Calculated properties

| Formula | Symmetry | Case | experiment | Theory | Volume [Å³/atom] |
|---|---|---|---|---|---|
| Pt | - | - | volume 15.08 Å³/atom (diffraction) | LDA | 14.7 |
| Ti2CuGa | I4/mmm | - | - | PBEsol | 14.4 |
| antifluorite Li2Se | Fm-3m | at 1.5 GPa | Li2Se (Fm-3m) at ambient pressure: volume 18.05 Å³/atom (diffraction) | PW91 | 17.4 |
| sphalerite (ZnS) | - | - | volume 19.84 Å³/atom (diffraction) | LDA | 18.7 |